First-principles data

the Hf-Zr-Zn compound HfZr<sub>3</sub>Zn<sub>2</sub> (P4mm) (constrained to the HfZr<sub>3</sub>Cu<sub>2</sub> lattice) was studied in r2SCAN meta-GGA, where its density of states within about 0.2 eV of the Fermi level equals 0.856 states/eV per atom. Within DFT (PBEsol), Hg<sub>3</sub>Zn<sub>4</sub>Te<sub>7</sub> (mercury zinc telluride) (I-4m2) (remark: doubtful: the gap is so narrow that the bands may be inverted) is found to have a mean electron mass of 0.02 electron masses. Within HSE06 hybrid DFT, SnTiS2Se2 (P3m1) (at 8 GPa) is found to have a calculated smallest direct gap of 0.527 eV. Li<sub>2</sub>Tl<sub>2</sub>STe<sub>3</sub> (C2) was studied in MACE-MPA-0+D3(BJ) (machine-learned potential), where its energy of formation equals -0.48 eV per atom. Within MACE-MPA-0 (machine-learned potential), Hf2MoFe (Fm-3m) is found to have an energy of formation of -0.12 eV per atom. Within r2SCAN meta-GGA, Zr6AuAg (Pm-3) is found to have a resistivity at 300 K of 59.6 μΩ cm. LiNaNb2O6 (Pmm2) was studied in DFT (PBEsol), where its energy of formation equals -2.55 eV per atom. Within DFT (PBEsol), Ca3CoC4 (C2/m) is found to have an elastic Debye temperature of 442.4 K. CuHg<sub>2</sub>GaS<sub>4</sub> (copper mercury gallium sulfide) (I-4) was studied in r2SCAN meta-GGA, where its lowest optical phonon at the zone centre (negative if imaginary) equals 35.56 cm⁻¹. Cd<sub>4</sub>S<sub>2</sub>SeTe (I-4) was studied in PET-MAD-S 1.6 (machine-learned potential), where its volume equals 28.5 Å³ per atom. Within DFT (PBEsol), MgVPd2 (P4/mmm) is found to have a bulk modulus of 148 GPa. pseudocubic Si<sub>3</sub>P<sub>4</sub> (P-43m) was studied in vdW-DF, where its bulk modulus equals 64 GPa. Rb<sub>2</sub>CaZnF<sub>6</sub> (rubidium calcium zinc fluoride) (Fm-3m) was studied in DD-r2SCANH+SOC, where its calculated smallest direct gap equals 11.95 eV. Within LAK, the La-Au-Ga compound LaAuGa<sub>2</sub> (R-3m) is found to have a calculated band gap of 0.00 eV. Within DD-r2SCANH, Cs<sub>2</sub>RbRhF<sub>6</sub> (cesium rubidium rhodium fluoride) (R-3) is found to have a calculated band gap of 8.08 eV. Within DFT (PBEsol), AgInTe<sub>2</sub> (silver indium ditelluride) (P-4m2) is found to have a lowest optical phonon at the zone centre (negative if imaginary) of 31.21 cm⁻¹, a mean lattice thermal conductivity at 300 K of 2.970 W/(m K), a lattice thermal conductivity along the c axis at 300 K of 2.789 W/(m K) and a mean lattice thermal conductivity at 300 K with a single isotope of each element of 2.986 W/(m K). As measured, AgInTe2 (I-42d) has a thermal conductivity of 1.57 W/(m K) (polycrystal, 295 K, less the electrons' part, laser flash). As measured, AgInTe2 (chalcopyrite, I-42d) has a thermal conductivity of 0.8 W/(m K) (polycrystal, total thermal conductivity).